Simulation summary

formula, symmetry, case, functional, enthalpy of formation [eV atom⁻¹], lab value
CrTe5, P-1, -, r²SCAN+rVV10, -0.1, -
Cs₂PbNb₆Cl₁₈ (cesium lead niobium chloride), #148, -, r²SCAN+rVV10, -1.8, -
LiAg₇Cr₈Hf₈S₃₂, #42, -, r²SCAN, -1.2, -
Ta9Nb18CoB36, Imm2, no spin, r²SCAN, -0.7, -
CsCl-type GdAu, -, -, r²SCAN, -0.8, -
intermetallic Mg₆Ir, #63, -, r²SCAN, -0.2, -
Mg₄Ti₅NbO₁₆ (magnesium titanium niobium oxide), #1, -, r²SCANh, -3.2, -
half-Heusler MgCuSn, -, -, r²SCAN, -0.2, -
scandium monobromide, #166, no spin, r²SCAN+D4, -1.3, -
hcp zinc, -, -, r²SCAN, 0.0, -
orthorhombic perovskite magnesium titanate, #62, -, r²SCAN, -3.2, "MgTiO3 (R-3): formation enthalpy -1572 kJ/mol, or -3.258 eV/atom (powder, 298 K, quoted from thermochemical tables)"
Co₁₆Si₁₅As, #225, -, r²SCAN, -0.3, -